Simulation summary

demicheleite-(Br) (BiSBr) (Pnma) by r2SCAN+D3(BJ) -> conduction-band effective mass 0.43 mₑ
C10H18Br2N4S2Sn (P-1), at 2 GPa by HSE06+D3(BJ) -> computed bandgap energy 4.52 eV
HfMnCu2S4 (I-42m), +1% biaxial strain in the (010) plane by LC-ωPBE -> magnetic moment 0.00 μB per atom
Ca2CdPBi (Cmc21), -2.25% uniaxial strain along [100], other dimensions held by SevenNet-l3i5 (machine-learned potential) (remark: doubtful: it relaxed to a cell whose proportions differ from the given one's by over 8%) -> energy difference ΔE with respect to the unstrained lattice 2.887 meV per atom, uniaxial stress (+ tensile, − compressive) -1.530 GPa
In6WO12 (R-3), +0.75% biaxial strain in the (11-20) plane by DFT (PBEsol) -> energy difference ΔE with respect to the unstrained lattice 0.923 meV per atom, ⟨σ_∥⟩ (tension positive) 1.829 GPa
TaZr4N4 (I4/m) by PET-OMat-S (machine-learned potential) -> elastic stiffness constant C44 102.8 GPa, Poisson's ratio (Hill) 0.272, longitudinal wave speed c_L in a polycrystal 6.634 km/s, transverse sound velocity v_t of the polycrystalline aggregate 3.714 km/s, θ_D^el 522.6 K
SnY4SbS2 (P2/m), -2.4% biaxial strain in the (010) plane, other dimensions held by DFT (PBEsol) -> DOS within ~0.2 eV of E_F 0.415 states/eV per atom, energy difference ΔE with respect to the unstrained lattice 16.31 meV per atom, ⟨σ_∥⟩ (tension positive) -4.742 GPa
C12H6Se6 (C2/c) by rVV10 -> volume 15.3 Å³/atom; vs measured: volume = 16.01 Å³/atom (295 K, diffraction)
InCuAuHf (F-43m) by hybrid DFT (HSE06) -> formation enthalpy -0.32 eV atom⁻¹
AlInGa3N5 (R3m) by revTPSS -> computed bandgap energy 1.16 eV
SnPbS2 (Amm2), +2% biaxial strain in the (001) plane by evGW@r2SCAN (remark: doubtful: the k-points may have missed a band edge, or a crossing of bands) -> computed bandgap energy 1.25 eV; vs measured: unstrained SnPbS2 (Pnma): optical gap = 1.05 eV
ε-SnCu3 (Pmmn), -2.4% uniaxial strain along [010] by DFT (r2SCAN) -> DOS within ~0.2 eV of E_F 0.258 states/eV per atom, energy difference ΔE with respect to the unstrained lattice 2.487 meV per atom, uniaxial stress (+ tensile, − compressive) -2.499 GPa
InFe3 (Pm-3n) by DFT (PBEsol) -> volume 13.3 Å³/atom
CuC6F5 (Cmcm) by rev-vdW-DF2 (remark: doubtful) -> harmonic mean of the directional hole effective masses 1.201 mₑ
Al4CuCo3 (P2/m) by LAK (remark: doubtful: it includes the strain energy of another functional's geometry) -> formation enthalpy -0.23 eV atom⁻¹
Co8MoWNb2 (P3m1) by SevenNet-l3i5 (machine-learned potential) -> shear modulus (VRH average) 76.82 GPa, VRH Young's modulus 208.5 GPa, elastic stiffness constant C11 369.2 GPa, elastic stiffness constant C12 184.1 GPa, elastic stiffness constant C13 181.4 GPa, elastic stiffness constant C33 361.5 GPa
Co12W (Im-3) by SevenNet-l3i5 (machine-learned potential) -> bulk modulus B_0 207 GPa
Ga6Np (P4/mmm) by PBEsol+SOC -> DOS within ~0.4 eV of E_F 1.240 states/eV per atom, maximum atom-resolved spin moment 4.303 μ_B, maximum absolute site-resolved orbital moment m_orb 4.361 μ_B
CuNb6AsP (P-6) by hybrid DFT (HSE06) -> volume 16.3 Å³/atom
Be4CsAs3 (P4/mmm) by DFT (r2SCAN) -> conduction-band effective mass 0.36 mₑ
CdAsI (P21/m), on the lattice of CdSbI by r2SCAN+D3(BJ) -> DOS within ~0.2 eV of E_F 0.181 states/eV per atom, shear modulus (VRH average) 5.17 GPa, VRH Young's modulus 10.88 GPa, Poisson's ratio (Hill) 0.052
Fe3MnTe4 (P-42m) by DFT (r2SCAN) (remark: doubtful) -> volume 27.3 Å³/atom
CB4Cl6O (R3m), at 0.5 GPa by DFT (LDA) -> conduction-band effective mass 3.42 mₑ
ZnBa3O4 (Amm2) by hybrid DFT (HSE06) -> computed smallest direct gap 3.156 eV, median optical transition energy 9.397 eV
Al8Au (I4/mmm) by MACE-MPA-0 (machine-learned potential) -> frequency of the lowest Γ-point optical mode (negative values denote imaginary frequencies) 43.37 cm⁻¹
GeTi2C2Sn (I-4m2), on the lattice of GeSi2C2Sn by HISS -> computed bandgap energy 0.00 eV
Cl (Cmce), +0.75% uniaxial strain along [100] by DFT (LDA) (remark: doubtful) -> harmonic mean of the directional hole effective masses 7.553 mₑ
SnCaRb2Te4 (I-42m) by hybrid DFT (HSE06) (remark: doubtful) -> harmonic mean of the directional hole effective masses 1.153 mₑ
Zn2OCl2 (Fddd) by DFT (r2SCAN) -> volume 16.9 Å³/atom
BiU2N2 (I4/mmm), +0.8% biaxial strain in the (001) plane by DFT (LDA) -> magnetic moment 0.60 μB per atom
TaCa6SO7 (F-43m) by DFT (r2SCAN) -> crystallographic density D_x 4.006 g/cm3, avg. NN distance r_NN 2.218 angstrom, cell parameter a 9.787 angstrom, ⟨d_NN⟩ (Ta site, 6-fold coordination) 2.053 angstrom
Ge2Sb2Se5 (P-3m1) by rev-vdW-DF2 -> volume 25.3 Å³/atom